Calculated properties

According to r²SCAN, TiIrCoAl (space group F-43m) (at 12 GPa) has a volume of 12.8 Å3/atom.

At the GGA-PBEsol level, InSrNaF6 (space group P312, #149) (P = 2.5 GPa) shows a volume of 15.2 Å3/atom.

At the GGA-PBEsol level, Ag2MgGeS4 (space group P-42m, #111) shows a volume of 21.8 Å3/atom.

According to r²SCAN+D3(BJ), Sc2N (space group R-3m, #166) has a volume of 15.8 Å3/atom.

According to PBEsol+D3, LiCa2NSe (space group P4/mmm) has a volume of 17.8 Å3/atom.

At the r²SCAN+D3(BJ) level, Al5In2As6Sb (space group R3m, #160) (-0.75% (0001) biaxial strain) shows a volume of 24.6 Å3/atom.

At the r²SCAN level, Ga3InPt4Ge4 (space group P-43m, #215) shows a volume of 18.3 Å3/atom.

According to PBEsol+D3, CuCaP (space group P63/mmc, #194) has a volume of 17.3 Å3/atom.

At the DFT-LDA level, ZnMgSe2 (space group P3m1, #156) (P = 4.5 GPa) shows a volume of 21.9 Å3/atom.

According to MS2, SnAgLa (space group F-43m, #216) has a volume of 27.5 Å3/atom.

According to GGA-PBEsol, K2S (space group Pnma, #62) has a volume of 29.8 Å3/atom. When K2S (Fm-3m) is measured, the volume is 33.65 Å³/atom (diffraction).

According to EAM (force field), Pt2PdFe (space group P4/mmm, #123) has a volume of 13.9 Å3/atom.

At the HSE level, NbGaF6 (space group Fm-3m, #225) shows a volume of 23.6 Å3/atom.

At the rMS-RPBEl level, NiIrNbMg (space group F-43m, #216) shows a volume of 14.9 Å3/atom.

According to HSE03, ZnRu2V (space group P4/mmm, #123) (uniaxial [110] strain of -1%) has a volume of 13.2 Å3/atom.

According to r²SCAN, Lu2Ba3O7 (space group I4/mmm, #139) (+1% (110) biaxial strain) has a volume of 16.9 Å3/atom.

According to rVV10, Tl3OCl (space group C2/m, #12) has a volume of 26.1 Å3/atom.

At the GGA-PBEsol level, CuSrSeF (space group P4/nmm, #129) shows a volume of 17.6 Å3/atom. Experiment gives it a volume of 18.25 Å³/atom (diffraction).

According to SevenNet-0 (machine-learned potential), Zn4Au2Pt3Rh3 (space group I4/mmm, #139) (uniaxial [001] strain of -0.8%) has a volume of 15.1 Å3/atom.

According to OFR2, Al4GaAs5 (space group Imm2) has a volume of 22.7 Å3/atom.

According to GGA-PBEsol, MgTe (space group P42/mnm) has a volume of 34.8 Å3/atom. Measurements on MgTe (P63mc) find a volume of 33.00 Å³/atom (diffraction).

According to r²SCAN, Hf2CN (space group P63/mmc, #194) has a volume of 12.4 Å3/atom.

According to PET-OMAD-S+D3(BJ) (machine-learned potential), PdSe2Br2Cl4 (space group P-1, #2) (P = 4 GPa) has a volume of 21.6 Å3/atom.

At the GGA-PBEsol level, IrTi3Zr2 (space group R-3m, #166) shows a volume of 17.8 Å3/atom.